Q: What does r2SCAN+D3(BJ)-ATM give for SrBi2ZrO6 [R3, no. 146] (remark: without LO-TO splitting)?
A: The highest-frequency Γ mode without LO–TO splitting is 622 1/cm.

Q: What does HSE06 give for wurtzite cadmium(II) telluride [P6_3mc, no. 186] (+3% shear strain between [11-20] and [1-100]) (remark: without LO-TO splitting)?
A: The highest-frequency Γ mode without LO–TO splitting is 142 1/cm.
In experiments on unstrained CdTe (F-43m), the highest zone-centre phonon is 141 cm⁻¹ (Raman scattering).

Q: What does PBEsol give for Ba2CaS3 [Immm] (remark: without LO-TO splitting)?
A: The highest-frequency Γ mode without LO–TO splitting is 229 1/cm.

Task: estimate the PBEsol result for SiGe [P2_1, no. 4] (-3% uniaxial strain along [100]) (remark: without LO-TO splitting).
Answer: highest-frequency Γ mode without LO–TO splitting 484 1/cm
In experiments on Si0.5Ge0.5 (diamond-type random alloy, Fd-3m), the highest zone-centre phonon is 490 cm⁻¹ (film, 300 K, Raman scattering).

Task: estimate the HSE06 result for CaGe [Cmcm, no. 63] (+3% biaxial strain in the (001) plane) (remark: without LO-TO splitting).
Answer: highest-frequency Γ mode without LO–TO splitting 219 1/cm

Q: What does rev-vdW-DF2 give for SrPdSb [P-6m2, no. 187] (+2% uniaxial strain along [1-100]) (remark: without LO-TO splitting)?
A: The highest-frequency Γ mode without LO–TO splitting is 182 1/cm.

Task: estimate the r2SCAN result for BaTiWO6 [P312, no. 149] (remark: without LO-TO splitting).
Answer: highest-frequency Γ mode without LO–TO splitting 806 1/cm

Task: estimate the r2SCAN result for In5P4Sb [Imm2] (remark: without LO-TO splitting).
Answer: highest-frequency Γ mode without LO–TO splitting 331 1/cm

Task: estimate the HSE06 result for quaternary Heusler MnCoNiSn [F-43m, no. 216] (+1% biaxial strain in the (001) plane) (remark: without LO-TO splitting).
Answer: highest-frequency Γ mode without LO–TO splitting 227 1/cm

Task: estimate the PET-MAD-S 1.6 (machine-learned potential) result for Cu2InAlS3Se [P1, no. 1] (remark: without LO-TO splitting).
Answer: highest-frequency Γ mode without LO–TO splitting 414 1/cm

Task: estimate the HSE06 result for MnAgZnIn [P4mm, no. 99] (remark: without LO-TO splitting).
Answer: highest-frequency Γ mode without LO–TO splitting 181 1/cm

Q: What does PBEsol give for Ga5AlN4As2 [P3m1, no. 156] (remark: without LO-TO splitting)?
A: The highest-frequency Γ mode without LO–TO splitting is 610 1/cm.

Q: What does PBEsol give for cubic double perovskite strontium aluminum niobate (-0.5% biaxial strain in the (110) plane) (remark: without LO-TO splitting)?
A: The highest-frequency Γ mode without LO–TO splitting is 847 1/cm.

Q: What does PBEsol give for baddeleyite-type scandium oxide fluoride (remark: without LO-TO splitting)?
A: The highest-frequency Γ mode without LO–TO splitting is 663 1/cm.

Q: What does MACE-MPA-0 (machine-learned potential) give for HfSn2 [Cmcm] (-2.25% biaxial strain in the (001) plane) (remark: without LO-TO splitting)?
A: The highest-frequency Γ mode without LO–TO splitting is 180 1/cm.

Q: What does r2SCAN+D3(BJ)-ATM give for Ba3B2Ti3O12 [P-62m, no. 189] (remark: without LO-TO splitting)?
A: The highest-frequency Γ mode without LO–TO splitting is 1333 1/cm.